DFT results

MAX-phase Cr2GeC by GGA-PBEsol -> computed E_gap 0.00 eV [experiment: band gap 0 eV (Cr2AlC type, a metal, no gap)]
BaCdTiTe4 (Ama2) by r2SCAN+rVV10 -> computed E_gap 1.52 eV
NaAsS2 (R-3) by HSE -> computed E_gap 3.28 eV [experiment: NaAsS2 (P21/c): band gap 2.23 eV]
Y(BF4)3 (P63/m) by r²SCAN -> computed E_gap 8.69 eV
HgBe3Te4 (P-4m2) by G0W0 with spin-orbit coupling -> computed E_gap 1.60 eV
Hf3Os2AuHg (Cmmm) by revTPSS -> computed E_gap 0.00 eV
Cs2CuNbOTe3 (P21/c) by HSE -> computed E_gap 2.20 eV
Ti2Co9Al (P4/mmm) by r²SCAN -> computed E_gap 0.00 eV
TaTe2 (R-3c) by optB86b-vdW -> computed E_gap 0.00 eV [experiment: TaTe2 (C2/m): band gap 0 eV (metallic, no gap)]
NaBa4B3N6 (Im-3m) by HSE -> computed E_gap 3.21 eV
TlY(C2O4)2·4H2O (I41/a) by HSE -> computed E_gap 4.07 eV
NaLiBa2B12Se2 (C2/m) by HSE -> computed E_gap 0.96 eV
Be7C2N2 (Fd-3m) by HSE -> computed E_gap 2.31 eV
Mg2CdTe3 (Cmc21) by HSE -> computed E_gap 2.64 eV
BaGeO3 (P212121) by r²SCAN -> computed E_gap 4.38 eV
Li2MnTe2 (R3m) by r²SCAN -> computed E_gap 1.51 eV
Sc2TeSe2 (R-3m) by DD-RSH-CAM with spin-orbit coupling -> computed E_gap 0.91 eV
Sr2ZnWO6 (P21/c) by PBE0 -> computed E_gap 5.47 eV
Mg2Cd3TeSe4 (I-4m2) by G0W0 with spin-orbit coupling -> computed E_gap 2.34 eV
Ti2Ru4AlSi (P4/mmm) by r²SCAN -> computed E_gap 0.00 eV
ScSbO3 (R3m) by HSE -> computed E_gap 4.72 eV
Cs2NaVTe4 (Fddd) by HSE -> computed E_gap 1.57 eV
Ca11LaYPd11F72 (P1) by HSE -> computed E_gap 4.27 eV
Ba2HfSnO6 (Fm-3m) by r²SCAN -> computed E_gap 4.84 eV
Cu4PSe4I (I-4) by DD-RSH-CAM with spin-orbit coupling -> computed E_gap 1.30 eV
AgMg3Pd(PO4)3 (C2/c) by G0W0 with spin-orbit coupling -> computed E_gap 3.63 eV
Mn6Sc2O9 (P-31m) by HSE -> computed E_gap 3.70 eV
MoFeP (Pnma) by r²SCAN -> computed E_gap 0.00 eV
CuI (Cmcm) by HSE -> computed E_gap 2.94 eV [experiment: CuI (F-43m): band gap 2.95 eV (298 K)]
MgCd4O5 (C2/m) by HSE -> computed E_gap 1.49 eV
Lu2Hf2O7 (C2/m) by HSE -> computed E_gap 5.26 eV
Ge3Ir2Te3 (R-3) by HSE -> computed E_gap 1.29 eV